DFT results

| compound | space group | case | experimental value | theory | remark | result |
|---|---|---|---|---|---|---|
| monoclinic MgSn2Cl6 | C2/m, #12 | - | - | rVV10 | - | frequency of the lowest Γ-point optical mode (negative values denote imaginary frequencies) 42.52 cm⁻¹ |
| tetragonal Fe4IrNiSi2 | P-4m2, #115 | - | - | GGA-PBEsol | - | formation enthalpy -0.36 eV per atom |
| MgFe2B2 | I4/mmm | - | - | HSE | not the ground state; doubtful | frequency of the lowest Γ-point optical mode (negative values denote imaginary frequencies) -132.1 cm⁻¹ |
| Li2C2N2TeSe | P3m1 | - | - | AM05 | - | calculated energy gap 3.35 eV |
| hcp Lu | - | +0.75% strain applied along the [11-20] axis | - | SevenNet-l3i5 (machine-learned potential) | - | E(ε) − E(0) 0.194 meV atom⁻¹; σ_uniaxial (tensile > 0) 0.274 GPa |
| tetragonal Zr4CuAl | P4/mmm, #123 | - | - | PET-OMat-S (machine-learned potential) | - | V/N 20.2 Å³ per atom |
| tetragonal Sn2GePb | I-42d, #122 | - | - | SevenNet-0 (machine-learned potential) | - | frequency of the lowest Γ-point optical mode (negative values denote imaginary frequencies) 21.77 cm⁻¹ |
| tetragonal YSc2ZnN | P4/mmm, #123 | - | - | r²SCAN | - | calculated energy gap 0.00 eV |
| Hf6C3N | C2 | - | - | r²SCAN | - | formation enthalpy -1.09 eV per atom |
| monoclinic Pb5HgS6 | C2/m, #12 | -0.8% biaxial strain parallel to (001) | - | PET-MAD-S 1.6 (machine-learned potential) | - | E(ε) − E(0) 0.780 meV atom⁻¹; mean biaxial stress (tension positive) -0.610 GPa |
| La2Zr2O7 pyrochlore | - | +2.4% biaxial strain parallel to (111) | unstrained La2Zr2O7 (Fd-3m): volume = 14.26 Å³/atom (diffraction) | r²SCAN | - | V/N 14.8 Å³ per atom |
| tetragonal CuFeS2 | I-4, #82 | +4.5% strain applied along the [001] axis | - | GGA-PBEsol | - | mean transverse strain ε_trans -1.887 % |